First-principles data

formula	symmetry	case	functional	average volume per atom [Å³ per atom]	measured
Mo5B6	Cmmm, no. 65	-	DFT (PBEsol)	9.7	-
hexagonal ZnS	-	under biaxial strain of +0.75% in the (10-10) plane	DFT (PBEsol)	19.4	unstrained ZnS (P63mc): volume 19.81 Å³/atom (diffraction)
InAlO3	P63/mmc	+0.5% uniaxial strain along [0001]	DFT (PBEsol)	11.0	-
PtAg3	Pnnm, no. 58	-	DFT (PBE)	17.1	-
S2SiO6	P2_1/c, no. 14	-	DFT-LDA	11.7	-
Au3AgIn	P3m1, no. 156	under biaxial strain of -2% in the (0001) plane	PBE+D3	20.3	-
InGa3Sb4	P-43m	-	PET-OMAD-S (machine-learned potential)	30.0	-
tetragonal SiS2	-	-	PBE+D3	22.1	volume 21.34 Å³/atom (diffraction)
InBNP	P3m1, no. 156	at p = 4 GPa	PBE+D3	13.6	-
ZnPtF6	R-3	+1% uniaxial strain along [11-20]	WC	12.3	unstrained ZnPtF6 (R-3): volume 12.37 Å³/atom (diffraction)
BaHfN2	R3m, no. 160	under biaxial strain of -1.2% in the (0001) plane	PET-MAD-S 1.6+D3(BJ) (machine-learned potential)	19.0	-
Ga6P5As	C222, no. 21	-	PET-OMat-S (machine-learned potential)	21.3	-
cubic CsSnI3	-	-	DFT (PBE)	50.2	CsSnI3 (Pnma): volume 43.59 Å³/atom (300 K, diffraction)
Ta3B2Si	P-3m1, no. 164	uniaxially strained by +1.6% along [0001]	PET-OMat-S (machine-learned potential)	13.8	-
Nb2ZrTi2N5	Cm, no. 8	-	DFT (PBE)	10.6	-
SnSrHf2O6	P4/mmm, no. 123	at p = 3 GPa	PET-OMat-S (machine-learned potential)	13.9	-